formula & space group & system & functional & result & measured \\
\hline
Hf$_4$SnS$_6$Se$_4$ & P3m1, no. 156 & at 0.5 GPa & B1WC & computed E$_g$^dir 2.190 eV & - \\
C$_{14}$H$_{16}$Cu$_2$N$_8$S$_4$ & P$\bar{1}$, no. 2 & at 0.5 GPa & r2SCAN+D3(BJ) & unit-cell parameter a 7.115 Å; unit-cell parameter b 8.274 Å; cell length c 8.730 Å; density 2.007 g/cm³; average distance from each atom to its closest neighbor 1.224 Å; d$_{min}$(C–first shell) 1.079 Å & C14H16Cu2N8S4 (P-1): a = 7.668, b = 8.251, c = 8.861 Å (100 K, X-ray diffraction, on the paper's own axes) \\
V$_3$C & Pnma, no. 62 & - & HISS & computed band gap E$_g$ 0.00 eV & - \\
FeCoNi$_5$ & R3m, no. 160 & - & PET-OMat-S (machine-learned potential) & minimum optical phonon frequency ω$_{min}$ at the Γ point (imaginary modes negative) 65.79 1/cm & - \\